Zn₅In₂S₈ [No. 119], +1.6% uniaxial strain along [110], other dimensions held; HSE06; theoretical E_g (direct): 2.587 eV; hole effective mass (harmonic mean over directions): 0.617 m₀; total energy per atom referenced to zero strain: 1.152 meV atom⁻¹; applied uniaxial stress (σ > 0 for tension): 1.187 GPa; vs measured: unstrained Zn5In2S8 (P3m1): band gap = 2.88 eV (powder, diffuse reflectance)
IrAgNi₂Al₄ [No. 166]; HSE06; atomic volume: 13 Å3/atom
TaPd7 [I4/mmm], +1.5% biaxial strain in the (110) plane; r2SCAN; unit-cell edge length a: 3.964 angstrom; unit-cell parameter c: 15.73 angstrom; ρ_calc: 12.45 g/cc; avg. NN distance r_NN: 2.747 angstrom; smallest first-neighbour distance of palladium: 2.741 angstrom; maximum first-shell Pd–neighbour separation r_max: 2.868 angstrom
ordered Cd₀.₅Zn₀.₅Te [No. 43]; r2SCAN; atomic volume: 32 Å3/atom
MgMoN₂ [No. 166]; SevenNet-0 (machine-learned potential); second-order elastic constant C44: 103.0 GPa; isotropic Poisson ratio (VRH): 0.368; speed of sound (longitudinal, polycrystalline): 8.445 km/s; isotropic aggregate V_S: 3.855 km/s; Debye temperature from elastic wave velocities: 601.9 K
B2 ErZn, on the lattice of YZn; PBEsol; DOS near E_F (about ±0.2 eV): 2.889 states/eV per atom; mean Fermi velocity ⟨v_F⟩: 1.024 10⁵ m/s; spin polarization around the Fermi energy: -78.12 %; largest local spin magnetic moment μ_spin: 2.433 Bohr magnetons
C₁₀H₁₀Cl₂CdN₆O₂ [No. 2], -1.2% biaxial strain in the (001) plane; HSE06+D3; theoretical band gap E_g: 3.9 eV
ordered ScTe₀.₅S₀.₅ [No. 123]; r2SCAN-L; DOS near E_F (about ±0.2 eV): 0.710 states/eV per atom; mean Fermi velocity ⟨v_F⟩: 5.294 10⁵ m/s
CaInSn₄ [No. 71]; MACE-MPA-0 (machine-learned potential) (remark: doubtful: it relaxed to a cell whose proportions differ from the given one's by over 8%); wavenumber of the lowest-lying optical phonon at the Brillouin zone centre (negative if imaginary): 44.17 cm^-1
Ta₂W₃Ti₂ [No. 166]; r2SCAN; atomic volume: 17 Å3/atom
WTiS₂Se₂ [No. 187], +2.4% biaxial strain in the (0001) plane; r2SCAN+rVV10 (remark: doubtful: the average over energy may be far from the value at the Fermi level itself, and can even change the other way); DOS near E_F (about ±0.2 eV): 0.507 states/eV per atom
ScSi2 [C2/m]; PBEsol; ΔH_f: -0.4 eV per atom
Hf₅Tl₂N₃ [No. 166]; PET-OMat-S (machine-learned potential) (remark: without LO-TO splitting); ω_max(Γ): 516 cm^-1
Nb₂Mo₂Cr₆CoNi [No. 10]; r2SCAN+rVV10; atomic volume: 13 Å3/atom
C₆H₁₄N₂O₁₀ [No. 2]; rVV10 (remark: doubtful); electron effective mass: 6.14 m₀
CFN [No. 44], at 2 GPa; LDA; theoretical E_g (direct): 5.832 eV
PtNi₄In [No. 187]; SevenNet-l3i5 (machine-learned potential); ΔH_f: 0.0 eV per atom
Ba₂PbGeO₆ [No. 123]; SevenNet-l3i5 (machine-learned potential) (remark: without LO-TO splitting); ω_max(Γ): 608 cm^-1
TiSeO [No. 144]; PET-MAD-S 1.6 (machine-learned potential); second-order elastic constant C44: 11.17 GPa; isotropic Poisson ratio (VRH): 0.213; speed of sound (longitudinal, polycrystalline): 2.932 km/s; isotropic aggregate V_S: 1.772 km/s; Debye temperature from elastic wave velocities: 201.2 K
ordered Ba₀.₅Ca₀.₅Cd₂As₂ [No. 65]; AK13; theoretical E_g (direct): 0.881 eV
Ir2Co5 [R-3m], +2.25% biaxial strain in the (0001) plane; r2SCAN; DOS near E_F (about ±0.2 eV): 0.959 states/eV per atom; spin polarization around the Fermi energy: -68.10 %; largest local spin magnetic moment μ_spin: 2.000 Bohr magnetons
TiSiC₂ [No. 160], R3m order with 25% unlike pairs; PET-OMAD-S (machine-learned potential); atomic volume: 12 Å3/atom
Zn₃SnSe₂Te₂ [No. 160]; PBEsol; atomic volume: 22 Å3/atom
Sc2Pt8P [P4/mmm]; SevenNet-l3i5 (machine-learned potential); second-order elastic constant C44: 59.76 GPa; isotropic Poisson ratio (VRH): 0.351; speed of sound (longitudinal, polycrystalline): 4.179 km/s; isotropic aggregate V_S: 2.000 km/s; Debye temperature from elastic wave velocities: 265.9 K
Ni₅PdIn₂ [No. 139]; SevenNet-l3i5 (machine-learned potential); wavenumber of the lowest-lying optical phonon at the Brillouin zone centre (negative if imaginary): 40.88 cm^-1
Sr₂Mg₂ZnIn₃Si₄ [No. 8]; PET-OMat-S (machine-learned potential); ΔH_f: -0.1 eV per atom
Nb₄Co₃Ni₃Cu₂ [No. 6], on the lattice of Nb4Co3Ni3Al2; HSE06 (remark: doubtful: the cells may differ in a second way, such as a distortion that only some of them made, so their differences needn't come from the stated change); DOS near E_F (about ±0.4 eV): 0.772 states/eV per atom
ordered NbS₁.₅Te₀.₅, 2D sheet, +1.6% uniaxial strain along a shortest lattice vector; r2SCAN (remark: doubtful); electron work function: 5.9 eV
MnRh₂Si [No. 225]; r2SCAN; unit-cell edge length a: 5.953 angstrom; ρ_calc: 9.094 g/cc; avg. NN distance r_NN: 2.578 angstrom
niobium(II) sulfide [No. 109]; r2SCAN; bulk elastic modulus: 190 GPa
ordered Mg₀.₅Hg₀.₅S [No. 156], at 2 GPa; HSE06@PBE; theoretical E_g (direct): 1.806 eV
CsCoCl3 [P63/mmc], +0.75% biaxial strain in the (0001) plane; r2SCAN; unit-cell edge length a: 7.303 angstrom; unit-cell parameter c: 5.967 angstrom; ρ_calc: 3.593 g/cc; avg. NN distance r_NN: 2.689 angstrom; smallest first-neighbour distance of cobalt: 2.448 angstrom; maximum first-shell Co–neighbour separation r_max: 2.448 angstrom; vs measured: unstrained CsCoCl3 (hexagonal, CsNiCl3 type, P63/mmc): a = 7.19, c = 6.03 Å